First-principles data

crystal & space group & functional & result & lab value \\
\hline
In2Al2GaSb5 & #8 & PET-OMAD-S (machine-learned potential) & arithmetic mean of the Voigt and Reuss shear moduli 23.25 GPa; Hill-averaged Young's modulus 59.56 GPa; highest phonon frequency at q = 0 for the cell used in the calculation 303.1 cm⁻¹; ΔE_mix vs. Imm2 GaAl4Sb5 and Imm2 GaIn4Sb5 3.314 meV atom⁻¹; Poisson's ratio (Hill) 0.281; Vickers hardness HV from an empirical formula 3.511 GPa & - \\
ordered InSe0.5S0.5 & #164 & LDA & arithmetic mean of the Voigt and Reuss shear moduli 16.84 GPa; Hill-averaged Young's modulus 43.18 GPa; C11 73.27 GPa; C12 25.50 GPa; C13 16.52 GPa & - \\
Pt3PdS3Te & #6 & PBEsol & arithmetic mean of the Voigt and Reuss shear moduli 22.41 GPa; Hill-averaged Young's modulus 63.31 GPa & - \\
Bi5SbSe4Te5 & #156 & MACE-MPA-0+D3(BJ) (machine-learned potential) & arithmetic mean of the Voigt and Reuss shear moduli 17.02 GPa; Hill-averaged Young's modulus 44.25 GPa; C11 68.94 GPa; C12 25.07 GPa; C13 27.03 GPa; C33 43.60 GPa & - \\
Mg5ZnSi2O10 & C2/m & SevenNet-l3i5 (machine-learned potential) & arithmetic mean of the Voigt and Reuss shear moduli 67.74 GPa; Hill-averaged Young's modulus 174.9 GPa; highest phonon frequency at q = 0 for the cell used in the calculation 980.3 cm⁻¹; Poisson's ratio (Hill) 0.291; longitudinal sound velocity vl (polycrystalline) 8.165 km s⁻¹; polycrystalline transverse sound velocity 4.435 km s⁻¹ & - \\
CuPtCo2 & #47 & PET-OMat-S (machine-learned potential) & arithmetic mean of the Voigt and Reuss shear moduli 81.66 GPa; Hill-averaged Young's modulus 213.5 GPa; Poisson's ratio (Hill) 0.307; longitudinal sound velocity vl (polycrystalline) 4.837 km s⁻¹; polycrystalline transverse sound velocity 2.553 km s⁻¹; Debye temperature from elastic constants 366.4 K & - \\
GeSiS4 & I-4 & MACE-MPA-0 (machine-learned potential) & arithmetic mean of the Voigt and Reuss shear moduli 15.54 GPa; Hill-averaged Young's modulus 38.05 GPa; C11 44.14 GPa; C12 -0.37 GPa; C13 20.87 GPa; C33 46.02 GPa & - \\
InAl3P2Sb2 & #42 & PET-MAD-S 1.6 (machine-learned potential) & arithmetic mean of the Voigt and Reuss shear moduli 31.44 GPa; Hill-averaged Young's modulus 80.43 GPa; highest phonon frequency at q = 0 for the cell used in the calculation 382.9 cm⁻¹; ΔE_mix vs. P-4m2 In2PSb and P-4m2 Al2PSb 4.272 meV atom⁻¹; Poisson's ratio (Hill) 0.279; Vickers hardness HV from an empirical formula 4.748 GPa & - \\
ordered GeTe0.25Se0.75 & #160 & PET-OMAD-S (machine-learned potential) & arithmetic mean of the Voigt and Reuss shear moduli 22.79 GPa; Hill-averaged Young's modulus 56.85 GPa; C11 84.16 GPa; C12 24.55 GPa; C13 28.13 GPa; C33 36.12 GPa & - \\
β-Y2Si2O7 & #12 & MACE-MPA-0 (machine-learned potential) & arithmetic mean of the Voigt and Reuss shear moduli 57.62 GPa; Hill-averaged Young's modulus 151.0 GPa & shear modulus = 65 GPa, Young's modulus = 188 GPa (beta (type C), ceramic, 300 K, nanoindentation) \\
Mo3TiN2 & #44 & MACE-MPA-0 (machine-learned potential) & arithmetic mean of the Voigt and Reuss shear moduli 90.87 GPa; Hill-averaged Young's modulus 244.1 GPa; Poisson's ratio (Hill) 0.343; longitudinal sound velocity vl (polycrystalline) 6.761 km s⁻¹; polycrystalline transverse sound velocity 3.306 km s⁻¹; Debye temperature from elastic constants 481.5 K & - \\
rock-salt ZrC & #225 & PET-OMAD-S (machine-learned potential) & arithmetic mean of the Voigt and Reuss shear moduli 141.1 GPa; Hill-averaged Young's modulus 351.3 GPa; C11 493.0 GPa; C12 97.92 GPa; C44 112.3 GPa; Poisson's ratio (Hill) 0.245 & shear modulus = 173 GPa (298 K), Young's modulus = 400 GPa (B1), C11 = 472 GPa (rock salt, single crystal), C12 = 98.7 GPa (rock salt, single crystal), C44 = 159.3 GPa (rock salt, single crystal), Poisson's ratio = 0.19 (298 K) \\
Sn2Ge3Si3 & Cm & SevenNet-l3i5 (machine-learned potential) & arithmetic mean of the Voigt and Reuss shear moduli 26.68 GPa; Hill-averaged Young's modulus 69.86 GPa; Poisson's ratio (Hill) 0.309; Vickers hardness HV from an empirical formula 4.028 GPa & - \\
BaSrTiZrO6 & Pmmm & rigid-ion Morse (force field) & arithmetic mean of the Voigt and Reuss shear moduli 95.28 GPa; Hill-averaged Young's modulus 241.3 GPa; highest phonon frequency at q = 0 for the cell used in the calculation 900.9 cm⁻¹ & - \\
CrMoN2 & P63/mmc & SevenNet-0 (machine-learned potential) & arithmetic mean of the Voigt and Reuss shear moduli 93.78 GPa; Hill-averaged Young's modulus 255.7 GPa; C11 543.2 GPa; C12 266.6 GPa; C13 150.9 GPa; C33 588.5 GPa & - \\
SnZr2GeO8 & #121 & MACE-MPA-0+D3(BJ) (machine-learned potential) & arithmetic mean of the Voigt and Reuss shear moduli 73.50 GPa; Hill-averaged Young's modulus 198.0 GPa; C11 383.7 GPa; C12 159.3 GPa; C13 133.1 GPa; C33 334.5 GPa & - \\